Calculated properties

- SnPt2S6 (P-31m), +2% biaxial strain in the (0001) plane, other dimensions held: HSE06@PBE calculated min. direct gap 1.586 eV
- tetragonal HfO2: HSE06@PBE calculated min. direct gap 6.510 eV [measured: HfO2 (monoclinic, P21/c): smallest direct gap 5.61 eV (powder, 300 K, diffuse reflectance)]
- trigonal GeIn3SbSe7 (P3m1): PBE0@PBE calculated min. direct gap 1.404 eV
- Ga7BAs8 (Pm): rev-vdW-DF2 calculated min. direct gap 0.330 eV
- cubic NbNaO3: GW (G0W0@PBE) calculated min. direct gap 3.346 eV [measured: NbNaO3 (Pbcm): smallest direct gap 4.45 eV (295 K, spectroscopic ellipsometry)]
- trigonal HgCd2Se3 (P3m1): r2SCANh calculated min. direct gap 0.849 eV
- BaCaF4 (R-3m): HSE06@PBE calculated min. direct gap 8.854 eV
- trigonal GeSi3C4 (P3m1), +1.5% biaxial (0001) strain at constant perpendicular cell length: PBE calculated min. direct gap 3.250 eV
- cubic Mg2Si (Fm-3m): PBE calculated min. direct gap 1.847 eV [measured: smallest direct gap 2.17 eV (roughly, at 77 K, by reflectivity)]
- LiNbO3-type TiNiO3, -1% (0001) biaxial strain: r²SCAN calculated min. direct gap 2.230 eV
- BiSbSeTe2, 2D form: HSE06@PBE calculated min. direct gap 1.452 eV
- zinc-blende ZnTe: GW (G0W0@PBE) calculated min. direct gap 2.143 eV [measured: band gap 2.2 eV (approximate)]